Compound, Symmetry, Case, Theory, Remark, Result, measured
rhombohedral Al2CdO4, No. 160, -, r²SCAN, -, ΔHf -2.66 eV per atom, "Al2CdO4 (Fd-3m): formation enthalpy -1917 kJ/mol, or -2.838 eV/atom (298 K, Kubaschewski's thermochemical tables)"
orthorhombic Mo2Te6W, No. 63, -, HSE, -, calculated lowest direct bandgap 1.33 eV; calculated SOC-corrected band gap 1.09 eV, -
triclinic O13Sn3Ta2Zn2, No. 2, (011)-oriented surface, r²SCAN, may be polar, surface energy γ 1.36 J/m^2, -
FeNi5Rh2, I4/mmm, -, r²SCAN, -, volumetric mass density 9.83 g/cm^3; E_hull (compound itself excluded from the hull) 25 meV atom⁻¹; E_coh per atom 4.89 eV per atom; total density of states (TDOS) at EF 0.90 per eV per atom, -
In3Al2P5, Imm2, -, "HSE06 with spin-orbit coupling where it matters, at 300 K", -, HSE06 hole DOS mass 0.75 m_0, -
orthorhombic Ge5La2Ni3, No. 72, -, r²SCAN, -, atomic volume 17.6 Å^3/atom, -
Mn2CrSbO6, P21/c, -, r2SCAN+U, -, largest atomic magnetic moment 4.21 μ_B; magnetic polarization J 0.00 T; magnetic energy difference ΔE = E_other − EFM (lowest-energy other order) -20 meV per magnetic atom, "ordered moment 4.8 μB (for Mn, 2 K, neutron powder diffraction)"
orthorhombic AsNSr3, No. 62, -, r²SCAN, -, bulk modulus K 51 GPa, -